When FeNiO6Y2 (space group P21/c) is calculated with r2SCAN+U, the current spin polarization P (maximized over direction) is 0.0 %, the max. AM spin splitting is 0.00 eV, the mean altermagnetic band splitting is 0.000 eV and the E(lowest non-altermagnetic order) − E(lowest altermagnetic order) is -15.0 meV per magnetic atom. We ran DFT (r2SCAN) on Rb4Pb2Hf3O7 (space group P-1) and found that its calculated direct band gap is 0.71 eV. We ran r2SCAN+rVV10 on H6K3Re (space group Fm-3m) and found that its largest site-resolved magnetic moment is 0.68 μB, its magnetization is 0.00 T and its energy of the lowest non-ferromagnetic order relative to the ferromagnetic state is -126 meV per magnetic atom. We ran r2SCAN+U on Co2Cs5O9 (space group P1) (remark: the magnetic order is undecided) and found that its largest site-resolved magnetic moment is 2.88 μB, its magnetization is 0.03 T and its energy of the lowest non-ferromagnetic order relative to the ferromagnetic state is -22 meV per magnetic atom. When aluminium oxychloride (space group Pmmn) is calculated with hybrid DFT (HSE06), the calculated band gap is 7.42 eV. When cobalt pentlandite (Co9S8) is calculated with DFT (PBE), the V/N is 13.8 Å³/atom. When Co9S8 (Fm-3m) is measured, the volume is 14.39 Å³/atom (diffraction). When Br5F2Fe3 (space group P2/m) is calculated with r2SCAN+U, the V/N is 25.1 Å³/atom. When BaH3Ni (space group Pm-3m) is calculated with DFT (r2SCAN), the G-modulus is 37 GPa and the tensile modulus is 96 GPa. When the bismuth chloride oxide (0001) surface (space group R-3m) is calculated with r2SCAN+rVV10, the IP is 7.75 eV. When BiLuO3 (space group R3c) is calculated with hybrid DFT (HSE06), the calculated band gap is 4.25 eV. We ran r2SCAN+U+rVV10 on Br4CrFe (space group Pc) and found that its current spin polarization P (maximized over direction) is 0.0 %, its max. AM spin splitting is 0.00 eV, its mean altermagnetic band splitting is 0.000 eV and its E(lowest non-altermagnetic order) − E(lowest altermagnetic order) is -0.2 meV per magnetic atom. When RbFe2Cl2F5 (space group P4/mbm) is calculated with r2SCAN+rVV10, the G-modulus is 33 GPa and the tensile modulus is 75 GPa.